Computed values

When substitutional selenium on the germanium site in GeS$_2$ (germanium disulphide) in P4$_2$/nmc, #137 (1 out of 8) is calculated with GW (G0W0 from r2SCAN), the calculated widest band gap in the vicinity of the Fermi level is 2.269 eV and the calculated occupied-unoccupied gap is 2.269 eV. Measurements on undoped GeS2 (phase not stated) find a band gap of 3.4 eV.
We ran DFT (LDA) on substitutional indium on the lead site in K$_2$H$_6$PbO$_6$ in R$\bar{3}$, #148 (1 out of 4) and found that its calculated widest band gap in the vicinity of the Fermi level is 2.328 eV and its calculated occupied-unoccupied gap is 0.000 eV.
When CdZn3O4 in P21 is calculated with MS-PBEl, the calculated widest band gap in the vicinity of the Fermi level is 0.561 eV and the calculated occupied-unoccupied gap is 0.561 eV. When CdZn3O4 (alloy, P63mc) is measured, the band gap is 2.46 eV (film, near-band-edge luminescence).
When a neutral sulfur vacancy (site 2 of 3) in ZrS$_2$ (zirconium disulphide) in C2/m, #12 (cell size N$_{atoms}$ = 36) is calculated with DFT-HSE06 (remark: doubtful: the moment doesn't fit the electron count, so bands are partly filled on this k-mesh), the calculated widest band gap in the vicinity of the Fermi level is 1.563 eV, the calculated occupied-unoccupied gap is 0.000 eV, the total magnetization of the cell is 1 μB and the highest spin moment of any atom is 0.193 μB. Measurements on undoped ZrS2 (phase not stated) find a band gap of 1.68 eV (single crystal, 298 K, indirect, E perpendicular to c, optical transmission).
We ran HISS on SSeTe2Zn4 in No. 25 and found that its calculated widest band gap in the vicinity of the Fermi level is 2.224 eV and its calculated occupied-unoccupied gap is 2.224 eV.
When RbSO2H in C2/m is calculated with BEEF-vdW, the calculated widest band gap in the vicinity of the Fermi level is 3.637 eV and the calculated occupied-unoccupied gap is 3.637 eV.
When BeHgZn2S4 in R3m is calculated with DD-RSH-CAM, the calculated widest band gap in the vicinity of the Fermi level is 2.377 eV and the calculated occupied-unoccupied gap is 2.377 eV.
We ran DFT (LDA) on a neutral indium-on-aluminum antisite (site 2 of 2) in ScIn$_2$Al$_2$N$_5$ in Cm, #8 (cell size N$_{atoms}$ = 30) and found that its calculated widest band gap in the vicinity of the Fermi level is 1.853 eV and its calculated occupied-unoccupied gap is 1.853 eV.